Calculated properties

cubic CaTiO3 by PET-OMAD-S+D3(BJ) (machine-learned potential) (remark: without LO-TO splitting) -> highest-frequency Γ mode without LO–TO splitting 601 cm-1
CaMg2Sb2 (P-3m1), -1.5% biaxial strain in the (0001) plane by PET-OMAD-S+D3(BJ) (machine-learned potential) -> strain energy 3.879 meV/atom, avg. in-plane stress (+ = tension) -1.601 GPa
gamma-MoC (P-6m2), +1% uniaxial strain along [0001] by MACE-MPA-0 (machine-learned potential) -> strain energy 1.868 meV/atom, uniaxial tensile stress (negative in compression) 5.857 GPa
Pb2ZrTiO6 (Amm2), -1% uniaxial strain along [100] by DFT-LDA (remark: doubtful) -> harmonic average of the effective mass of holes over crystal directions 0.531 m_0
NiO (Cmcm) by MACE-MPA-0 (machine-learned potential) -> average volume per atom 9.4 Å^3/atom [experiment: NiO (Fm-3m): volume 9.11 Å³/atom (diffraction)]
TiMo2ReTe8 (P-6m2) by rev-vdW-DF2 -> average volume per atom 25.9 Å^3/atom
Mn2CoPdNi12 (I4/mmm) by WC -> average DOS within approximately ±0.4 eV of the Fermi level 1.288 states/eV per atom, spin polarisation near the Fermi level -31.84 %, maximum spin magnetic moment on a single atom 3.078 μ_B
GaScO3 (R3) by GGA-PBEsol -> B_0 163 GPa
NiAs-type MoN by vdW-DF-cx -> average DOS within approximately ±0.2 eV of the Fermi level 0.490 states/eV per atom, average electron speed at the Fermi level 6.823 10⁵ m/s
Au2CoIn (P3m1), on the lattice of Au2AgIn by GGA-PBEsol -> average distance from each atom to its closest neighbor 2.788 angstrom, average distance from the Co site to its 12 nearest neighbors 2.868 angstrom
VSnSe4 (P-3m1) by DFT-LDA -> average DOS within approximately ±0.2 eV of the Fermi level 0.454 states/eV per atom, spin polarisation near the Fermi level 61.42 %, maximum spin magnetic moment on a single atom 1.137 μ_B
ThPt2Si2 (I4/mmm), -3.6% biaxial strain in the (100) plane, other dimensions held by r2SCAN meta-GGA -> lowest zone-centre optic mode frequency (negative when imaginary) 56.23 cm-1